Computed values

TlPS3 in Immm, #71 / DFT-HSE06 / cell parameter a: 7.120 Å / unit-cell edge length b: 8.372 Å / length of lattice vector c: 9.109 Å / calculated density: 4.055 g/cc / average distance from each atom to its closest neighbor: 2.283 Å / minimum interatomic distance: 1.974 Å; vs observed: a = 6.892, b = 7.932, c = 9.019 Å (diffraction, on the paper's own axes)
BaPt2Al2(100) surface in P4/nmm, #129, 11.1 Å thick film / PBEsol+SOC (remark: doubtful: it includes the strain energy of another functional's geometry) / γ_surf: 0.97 J m⁻²